Simulation summary

CdTe (cadmium(II) telluride); r²SCAN; cell volume per atom 35.3 Å³ per atom [experiment: volume 34.01 Å³/atom (diffraction)]
Y2Pt2Cu [Immm]; GGA-PBEsol; cell volume per atom 19.6 Å³ per atom
rhombohedral CdO$_{6}$P$_{3}$Tl [R3, No. 146]; r²SCAN; cell volume per atom 17.1 Å³ per atom
hexagonal ScSb (scandium monoantimonide) [P6$_{3}$/mmc, No. 194], pressurized to 2 GPa; DFT-LDA; cell volume per atom 23.8 Å³ per atom [experiment: ScSb (Fm-3m) at ambient pressure: volume 25.14 Å³/atom (diffraction)]
Li₂RaPbSe₄ [I-42m, no. 121]; HISS; cell volume per atom 28.5 Å³ per atom
orthorhombic AsGaInN [Pmn2$_{1}$, No. 31]; HISS; cell volume per atom 18.3 Å³ per atom
tetragonal Ag$_{2}$Ba$_{4}$CCo$_{2}$N [I4/mmm, No. 139]; r²SCAN; cell volume per atom 24.3 Å³ per atom
rhombohedral MgSc$_{2}$Se$_{4}$ (magnesium scandium selenide) [R$\bar{3}$m, No. 166]; HSE06+D3; cell volume per atom 27.7 Å³ per atom
MgGeAs2O8 [C2/m]; r²SCAN; cell volume per atom 11.3 Å³ per atom
tetragonal NiTa [P4/nmm, No. 129]; r2SCAN+SOC; cell volume per atom 14.2 Å³ per atom
tetragonal HgTi$_{2}$ [I4/mmm, No. 139]; GGA-PBEsol; cell volume per atom 17.5 Å³ per atom
Sc3Li2Zn [P4/mmm]; MS-PBEl; cell volume per atom 20.6 Å³ per atom
Ba4CuZn [P4/mmm]; optPBE-vdW; cell volume per atom 41.7 Å³ per atom
AlBN2 [P-4m2], at 2 GPa; PET-OMAD-S (machine-learned potential); cell volume per atom 8.0 Å³ per atom
trigonal In$_{7}$Zn$_{2}$ [P$\bar{3}$1m, No. 162]; vdW-DF-C09; cell volume per atom 23.9 Å³ per atom
HfSi3C4 [P-4m2]; GGA-PBEsol; cell volume per atom 11.6 Å³ per atom
trigonal AlIn$_{5}$N$_{6}$ [P3m1, No. 156]; GGA-PBEsol; cell volume per atom 14.6 Å³ per atom
rhombohedral SiTi$_{5}$ [R32, No. 155]; TM; cell volume per atom 16.1 Å³ per atom
monoclinic ORb$_{2}$Se$_{2}$Zn$_{2}$ [C2/m, No. 12], -1% strain applied along the [100] axis; r²SCAN; cell volume per atom 23.9 Å³ per atom
C15 Cr$_{2}$Nb [Fd$\bar{3}$m, No. 227], +0.8% strain applied along the [001] axis; AM05; cell volume per atom 13.5 Å³ per atom [experiment: unstrained Cr2Nb (Fd-3m): volume 14.13 Å³/atom (diffraction)]
monoclinic ordered PtSi$_{0.75}$Ge$_{0.25}$ [Pm, No. 6], -1% strain applied along the [001] axis; r2SCAN+rVV10; cell volume per atom 15.2 Å³ per atom
wurtzite zinc telluride [P6$_{3}$mc, No. 186], (10$\bar{1}$0)-plane biaxial strain: +1.2%; vdW-DF3-opt1; cell volume per atom 28.6 Å³ per atom [experiment: unstrained ZnTe (P63mc): volume 27.59 Å³/atom (diffraction)]
monoclinic CSi$_{3}$ [P2/m, No. 10]; PET-OMat-S (machine-learned potential); cell volume per atom 13.8 Å³ per atom
Zr2PdSi2 [Immm]; HSE; cell volume per atom 16.9 Å³ per atom
cubic BaGeSr [F$\bar{4}$3m, No. 216]; r²SCAN; cell volume per atom 40.5 Å³ per atom
monoclinic Cd$_{2}$Cs$_{2}$Li$_{2}$Se$_{3}$Te [C2, No. 5]; GGA-PBEsol; cell volume per atom 28.8 Å³ per atom
hexagonal BaPd$_{2}$ [P6/mmm, No. 191]; HSE; cell volume per atom 26.2 Å³ per atom
BaAuGa3 [I4mm]; GGA-PBEsol; cell volume per atom 22.0 Å³ per atom
orthorhombic InNi$_{3}$Sn$_{2}$ [Cmmm, No. 65]; PET-OMat-S (machine-learned potential); cell volume per atom 17.5 Å³ per atom
trigonal Al$_{2}$LaNi$_{2}$Sc [P$\bar{3}$m1, No. 164]; GGA-PBEsol; cell volume per atom 18.3 Å³ per atom
monoclinic Ag$_{2}$SSe$_{3}$SiZn [Cm, No. 8], (100)-plane biaxial strain: -0.8%; DFT-LDA; cell volume per atom 21.9 Å³ per atom
orthorhombic Cu$_{2}$S$_{2}$SnTe [Imm2, No. 44], pressurized to 12 GPa; DFT-LDA; cell volume per atom 18.9 Å³ per atom